Computed values

formula  symmetry  case  functional  calculated energy band gap [eV]  experimental value
HfIrCo4  F-43m, #216  -  PBEsol+DMFT  0.00  -
V8Rh  I4/mmm, #139  ε_[001] = +1.2%, uniaxial  hybrid DFT (HSE06)  0.00  -
MoPt2-type WPt2  -  at p = 12 GPa  HISS  0.00  -
wolframite-type gallium tantalate  -  -1.2% (001) biaxial strain  GW (G₀W₀@HSE06)  5.81  unstrained GaTaO4 (P2/c): band gap 4.61 eV (powder, diffuse reflectance)
lithium arsenide  Pm-3n, #223  -  DFT (r2SCAN)  1.40  -
MgGeS2  R-3m, #166  -  AM05  0.98  -
Sn5SSe2Te2  R3m, #160  -  TASK  0.48  -
YInH6  R-3m, #166  -  HSE12s  0.00  -
Ba2SSe  R-3m, #166  ε_[0001] = -1.6%, uniaxial  N12-SX  3.05  -
LuScN2  R3m, #160  -  hybrid DFT (HSE06)  0.82  -
MgBe3Te4  P-43m, #215  -  hybrid DFT (HSE06)  2.85  -
LaLuH4  P4/mmm  1 + 1 superlattice  DFT (PBEsol)  0.00  -
InGa3Te3Se  P3m1  +0.75% biaxial strain in the (0001) plane  HSE06+D3  1.13  -
monoclinic Cu2SiS3  Cc, #9  +3.6% [010]/[100] shear strain  hybrid DFT (HSE06)  2.50  unstrained Cu2SiS3 (Cc): band gap 2.56 eV (powder)
AgSc2AsSe2  I-4m2  +2% uniaxial strain along [100]  hybrid DFT (HSE06)  1.92  -
wurtzite SiGe  P63mc  -2.4% biaxial strain in the (0001) plane  DFT (r2SCAN)  0.53  Si0.5Ge0.5 (alloy, amorphous): optical gap 1.43 eV (film, hydrogenated a-Si,Ge:H, about 50 at.% Ge, magnetron sputtered, Tauc plot)